Computed values

At the rMS-RPBEl level, Ni4Ru3Al (Pmmm) shows a density of states within about 0.2 eV of the Fermi level of 1.123 states/eV per atom. At the PBEsol level, Hf4Fe3Rh (Pmmm) shows a density of states within about 0.2 eV of the Fermi level of 0.653 states/eV per atom, a spin polarisation near the Fermi level of 46.12 %, a largest spin moment on one atom of 0.481 μB, a magnetocrystalline anisotropy (positive for an easy axis) of 0.006 meV/atom, a magnetocrystalline anisotropy per volume (positive for an easy axis) of 0.062 MJ/m³ and an orbital moment of the most magnetic element of 0.010 μB. According to r2SCAN+D3(BJ), C7H4Br2O (P21/m) (+3% biaxial strain in the (010) plane) has a volume of 13.3 Å³/atom. When unstrained C7H4Br2O (P21/m) is measured, the volume is 12.96 Å³/atom (123 K, diffraction). At the r2SCAN level, Hf9Ta2NbO3 (P-3m1) (-1.5% uniaxial strain along [0001]) shows a mean transverse strain of 0.330 %. At the r2SCAN level, tetragonal AgInSe2 shows a volume of 28.1 Å³/atom. Measurements on it find a volume of 27.00 Å³/atom (diffraction). According to r2SCAN+SOC, WCo2 (C2/m) (at 6 GPa) has a theoretical band gap of 0.00 eV. According to HSE06, BiNbO4 (Cmc21) (+1.5% biaxial strain in the (001) plane, other dimensions held) has a theoretical smallest direct gap of 3.979 eV, an energy relative to the unstrained cell of 5.015 meV/atom and a mean in-plane stress, positive in tension of 4.300 GPa. In the lab, BiNbO4 (P-1) shows an optical gap of 3.36 eV (at an unstated temperature, by diffuse reflectance, on a polycrystal). According to r2SCAN, Nb (Pm-3n) has a density of states within about 0.2 eV of the Fermi level of 1.356 states/eV per atom. At the r2SCAN level, V6TeSe (P3) shows a theoretical band gap of 0.00 eV. According to HSE06+D3, C2H6Se6 (P21/c) (-1.5% uniaxial strain along [010], other dimensions held) has a mean distance to the nearest neighbour of 1.517 Å, a shortest distance from C to its first shell of neighbours of 1.461 Å and a longest distance from C to its first shell of neighbours of 1.461 Å. At the HSE06 level, Mg4IrCu3 (P4/mmm) shows a bulk modulus of 84 GPa. At the optPBE-vdW level, Ga2AsBi (I-42d) (at 3 GPa) shows a volume of 26.9 Å³/atom. According to HSE06, CaB6 (Pm-3m) has a formation energy of -0.43 eV/atom. Experiment gives it a formation enthalpy of -28.6 kcal/mol (298 K). According to PBEsol, SiGe5N8 (Pm) (+5.4% shear strain between [001] and [010]) has an electron effective mass of 0.28 m_e. According to PET-OMat-S (machine-learned potential), Ni3Sn2Sb (P4/mmm) (remark: without LO-TO splitting) has a highest zone-center phonon of 160 cm-1. At the r2SCAN level, Cd6STe5 (P3m1) shows a formation energy of -0.57 eV/atom.